{"compound": "Si4TiZr", "space_group": "#22", "method": "PBEsol", "EPC constant λ": 0.324, "300 K electron mean free path [nm]": 10.77}
{"compound": "rock-salt BaSe", "space_group": "Fm-3m", "system": "-3% uniaxial strain along [111]", "method": "PET-OMat-S (machine-learned potential)", "cell volume per atom [Å^3/atom]": 37.0, "lab value": "unstrained BaSe (Fm-3m): volume 35.94 Å³/atom (diffraction)"}